First-principles data

1. orthorhombic CaCO3 (Pnma, orthorhombic): r2SCAN V/N 10.3 Å3/atom [observed: volume = 11.35 Å³/atom (diffraction)]
2. BeTe (F-43m): r2SCAN+rVV10 V/N 22.4 Å3/atom